## AgCu (space group No. 123), +3% [001] uniaxial strain
LDA results
D(E) averaged from about 0.2 eV below to about 0.2 eV above E$_{F}$: 0.258 states/eV per atom
Fermi velocity averaged over the Fermi surface: 10.63 10⁵ m/s

## GaS (space group R-3m), +2.4% biaxial strain in the (0001) plane
r2SCAN+rVV10 results
calculated band gap: 1.4 eV
lab value: GaS (3-layer polytype, R-3m): band gap = 2.55 eV (film, room-temperature photoluminescence)

## CuScO$_{2}$ (space group No. 160)
GGA-PBEsol results
ΔE$_{f}$: -2.1 eV per atom

## Sc2In3GaN6 (space group P4mm), +2.4% uniaxial strain along [001]
GGA-PBE results
cell length a: 3.228 Å
lattice parameter c: 14.09 Å
ρ$_{calc}$: 6.652 g/cm^3
mean distance to the closest neighbouring atom: 2.224 Å
minimum first-shell distance around Sc: 2.126 Å
maximum distance from Sc to its first-shell neighbors: 2.484 Å